First-principles data

Within r2SCAN, Ca3Ga2P4 (C2/c) is found to have a B0 of 61 GPa.
Within r2SCAN, AlInMnTe4 (I-4) is found to have a mean atomic volume of 34.1 Å^3/atom.
Ag3CuF6 (P21/c) was studied in r2SCAN, where its D_calc equals 6.21 g/cm³, its energy relative to the most stable decomposition products equals -19 meV per atom and its cohesive energy per atom equals 3.22 eV/atom.
Cu3PS3Se (P21) was studied in r2SCAN, where its r2SCAN high-frequency relative permittivity equals 9.30.
Within r2SCAN, K5Mo11O31 (Amm2) (remark: the magnetic order is undecided) is found to have a largest atomic magnetic moment of 0.05 μ_B, a spontaneous magnetization of 0.01 T and a magnitude of the spin polarization at the Fermi level of 12 %.
Cl6TcW (C2) was studied in r²SCAN+U+rVV10, where its largest atomic magnetic moment equals 1.83 μ_B and its spontaneous magnetization equals 0.00 T.
CaTi2B6 (P6/mmm) was studied in PBE, where its D_calc equals 3.85 g/cm³, its energy relative to the most stable decomposition products equals 65 meV per atom, its cohesive energy per atom equals 6.31 eV/atom and its total density of states (TDOS) at EF equals 0.24 per eV per atom.
Ga2SO2(SO4)2F2 (C2) was studied in r²SCAN+rVV10, where its ΔEf equals -1.73 eV/atom.
Cl2F2Th (C2/m) was studied in r2SCAN, where its mean atomic volume equals 20.8 Å^3/atom.
Within HSE06, ordered Cs0.75Li0.25Sn (P-1) is found to have a calculated band gap of 1.39 eV.
Within HSE06, ordered Mg0.5Cd0.5Te (I-42d) is found to have a calculated band gap of 2.45 eV.
Within r²SCAN+rVV10, S4SiZn2 (I-4) is found to have a calculated minimum direct band gap of 3.29 eV.
Within r²SCAN+rVV10, CrO6RuSr2 (R-3) is found to have a total magnetic moment per atom of 0.00 Bohr magnetons per atom.
Lu2Pt2Y (C2/m) was studied in r2SCAN, where its D_calc equals 11.82 g/cm³, its energy relative to the most stable decomposition products equals 56 meV per atom, its cohesive energy per atom equals 5.96 eV/atom and its total density of states (TDOS) at EF equals 0.76 per eV per atom.
BaF6OSc2 (Cmmm) was studied in r2SCAN, where its modulus of rigidity (G) equals 38 GPa and its modulus of elasticity equals 101 GPa.
Within PBE, potassium chloroaurate (I4/mcm) is found to have a mean atomic volume of 31.4 Å^3/atom. In experiments on KAuCl4 (P21/c), the volume is 27.61 Å³/atom (diffraction).
Within diffusion Monte Carlo on cohesion (with LDA's fixed nodes, against r²SCAN), alpha-beryllium monoxide is found to have a change in cohesive energy on going from DFT to diffusion QMC of -0.22 eV/atom.
Within r²SCAN+U, MnO2Zn (P3m1) is found to have a D_calc of 5.04 g/cm³.
Be2Fe2Y (I4/mmm) was studied in r2SCAN, where its mean atomic volume equals 13.8 Å^3/atom.
Within r2SCAN, Cs2KOsO6 (P1) is found to have a D_calc of 4.04 g/cm³ and a cohesive energy per atom of 4.10 eV/atom.
CaCu4Mn3O12 (Im-3) was studied in r2SCAN, where its total magnetic moment per atom equals 0.00 Bohr magnetons per atom.
manganous oxide (Cmc21) was studied in r²SCAN+U, where its largest atomic magnetic moment equals 4.00 μ_B, its spontaneous magnetization equals 0.00 T and its magnetic energy difference ΔE = E_other − EFM (lowest-energy other order) equals -172 meV per magnetic atom. In the lab, MnO (Fm-3m) shows an ordered moment of 4.79 μB (for Mn).
Within r2SCAN, Ba2O6PaTl (R-3) is found to have a total magnetic moment per atom of 0.00 Bohr magnetons per atom.
Co3Re2Si (P63/mmc) was studied in r2SCAN, where its ΔEf equals -0.18 eV/atom.
Within r2SCAN, BaLiRh (R-3m) (remark: the magnetic order is undecided) is found to have a largest atomic magnetic moment of 0.51 μ_B, a spontaneous magnetization of 0.00 T, a magnitude of the spin polarization at the Fermi level of 0.0 % and a magnetic energy difference ΔE = E_other − EFM (lowest-energy other order) of -2 meV per magnetic atom.
Within r²SCAN+rVV10, tetragonal BiCoO3 (P4mm) is found to have a D_calc of 8.17 g/cm³, an energy relative to the most stable decomposition products of 52 meV per atom and a cohesive energy per atom of 4.53 eV/atom.
Within r²SCAN+rVV10, Ge2As2Te (Cmc21) is found to have a ΔEf of 0.01 eV/atom.
Within r2SCAN, B4Co2LaNi2 (P-4) is found to have a B0 of 190 GPa.
BFeNb (P-62m) was studied in r2SCAN, where its mean atomic volume equals 11.1 Å^3/atom. In the lab, it shows a volume of 11.22 Å³/atom (diffraction).
Al5Co2Ti (I4/mmm) was studied in r2SCAN, where its B0 equals 140 GPa.
Within r2SCAN, Y3NiAl3Si2 (P-62m) is found to have a mean atomic volume of 18.8 Å^3/atom.
Br6Cs2PTl (Fm-3m) was studied in r2SCAN, where its total magnetic moment per atom equals 0.00 Bohr magnetons per atom.